[r2SCAN meta-GGA] Sc2Pt3CuSi4 (P-4m2): lattice constant a = 3.890 Å, lattice constant c = 10.48 Å
[r2SCAN meta-GGA] Pd5AgSi (P4/mmm), point defect Pb(Ag), substitution level 1/4: lattice constant a = 3.965 Å, lattice constant c = 6.938 Å, mean distance from the doped site to its 12 nearest neighbours = 2.866 Å, change in volume per atom = 1.229 %
[r2SCAN meta-GGA] Na2LaBiTe4 (P2/m), point defect Sr(La), substitution level 1/4: lattice constant a = 7.909 Å, lattice constant b = 4.549 Å, lattice constant c = 8.014 Å, mean distance from the doped site to its 6 nearest neighbours = 3.298 Å, change in volume per atom = 0.154 %
[r2SCAN meta-GGA] CN (Pnnm), point defect As(C), substitution level 1/16: lattice constant a = 3.964 Å, lattice constant b = 5.617 Å, lattice constant c = 2.395 Å, mean distance from the doped site to its 4 nearest neighbours = 1.810 Å, change in volume per atom = 8.364 %
[r2SCAN meta-GGA] MnGa2O4 (I-4), Pb substituting for Ga (site 2 of 2), 1 in 10: lattice constant a = 4.642 Å, lattice constant c = 8.906 Å, mean distance from the doped site to its 4 nearest neighbours = 2.283 Å, change in volume per atom = 1.624 %
[r2SCAN+D3(BJ)] tetradymite-type Bi2Se2Te, point defect S(Te), substitution level 1/7: lattice constant a = 4.216 Å, lattice constant c = 29.83 Å, mean distance from the doped site to its 6 nearest neighbours = 3.088 Å, change in volume per atom = -1.361 %
[r2SCAN meta-GGA] pyrite-type magnesium peroxide, point defect Lu(Mg), substitution level 1/16: lattice constant a = 4.874 Å, mean distance from the doped site to its 6 nearest neighbours = 2.199 Å, change in volume per atom = 2.498 %
[rVV10] Ti2HgCl4 (P-1), point defect Br(Cl) (site 2 of 2), substitution level 1/16: lattice constant a = 3.263 Å, lattice constant b = 5.929 Å, lattice constant c = 9.352 Å, mean distance from the doped site to its 3 nearest neighbours = 2.687 Å, change in volume per atom = 1.781 %
[r2SCAN meta-GGA] Ti3V3C5N (P4/mmm): lattice constant a = 2.992 Å, lattice constant c = 12.64 Å
[DFT (PBEsol)] NaAuC2 (P-6m2): lattice constant a = 4.391 Å, density = 4.687 g/cm³, mean distance to the nearest neighbour = 1.768 Å, mean distance from Na to its 6 nearest neighbours = 2.611 Å
[DFT (PBEsol)] half-Heusler ErNiSb (F-43m), Si substituting for Sb, 1 in 8: lattice constant a = 6.217 Å, mean distance from the doped site to its 4 nearest neighbours = 2.616 Å, change in volume per atom = -1.614 %
[r2SCAN meta-GGA] ScMnAl (Imma): lattice constant a = 4.992 Å, lattice constant b = 5.223 Å, lattice constant c = 7.172 Å
[r2SCAN meta-GGA] LaRhAsO (P4/nmm), Si substituting for As, 1 in 8: lattice constant a = 4.094 Å, lattice constant c = 8.680 Å, mean distance from the doped site to its 4 nearest neighbours = 2.358 Å, change in volume per atom = -0.269 %
[r2SCAN meta-GGA] Al5B20C2N23 (P1), closely spaced dopants: lattice constant a = 6.574 Å, lattice constant b = 8.126 Å, lattice constant c = 7.954 Å, shortest distance between the two C atoms = 1.750 Å
[r2SCAN meta-GGA] CsV2S2O (P4/mmm): lattice constant a = 3.967 Å, lattice constant c = 7.581 Å [experimental value: a = 3.946, c = 7.479 Å (X-ray diffraction)]
[r2SCAN meta-GGA] Cd4ZnS4Se (Imm2), Ag substituting for Cd (site 4 of 4), 1 in 12: lattice constant a = 4.077 Å, lattice constant b = 4.069 Å, lattice constant c = 29.65 Å, mean distance from the doped site to its 4 nearest neighbours = 2.520 Å, change in volume per atom = -0.657 %
[r2SCAN meta-GGA] ZrNbW4 (F-43m), point defect Hf(W), substitution level 1/16: lattice constant a = 7.580 Å, mean distance from the doped site to its 6 nearest neighbours = 2.736 Å, change in volume per atom = 1.059 %
[r2SCAN meta-GGA] MgHfBi (I4/mmm), Mo substituting for Hf, 1 in 10: lattice constant a = 4.366 Å, lattice constant c = 15.00 Å, mean distance from the doped site to its 12 nearest neighbours = 3.071 Å, change in volume per atom = -1.387 %
[r2SCAN meta-GGA] CaMgGa2 (P4/mmm), point defect Pb(Ga), substitution level 1/16: lattice constant a = 3.495 Å, lattice constant c = 7.031 Å, mean distance from the doped site to its 13 nearest neighbours = 3.236 Å, change in volume per atom = 2.203 %
[r2SCAN meta-GGA] D019 Fe3Ge (P63/mmc), point defect Pd(Ge), substitution level 1/6: lattice constant a = 5.196 Å, lattice constant c = 4.236 Å, mean distance from the doped site to its 12 nearest neighbours = 2.639 Å, change in volume per atom = 1.171 %
[r2SCAN meta-GGA] WC-type zirconium monotelluride, point defect Ca(Zr), 25% Ca substitution: lattice constant a = 3.912 Å, lattice constant c = 3.903 Å, mean distance from the doped site to its 6 nearest neighbours = 3.039 Å, change in volume per atom = 6.680 %
[r2SCAN meta-GGA] cuprite (cuprous oxide), point defect P(Cu), substitution level 1/32: lattice constant a = 4.254 Å, mean distance from the doped site to its 2 nearest neighbours = 1.980 Å, change in volume per atom = 0.224 %
[r2SCAN meta-GGA] Nb3Au2 (I4/mmm), point defect Li(Au), substitution level 1/10: lattice constant a = 3.384 Å, lattice constant c = 15.34 Å, mean distance from the doped site to its 14 nearest neighbours = 3.008 Å, change in volume per atom = -0.727 %
[r2SCAN meta-GGA] B11 TiAu (P4/nmm), point defect Zr(Au), 25% Zr substitution: lattice constant a = 3.264 Å, lattice constant c = 6.567 Å, mean distance from the doped site to its 14 nearest neighbours = 3.058 Å, change in volume per atom = 3.937 %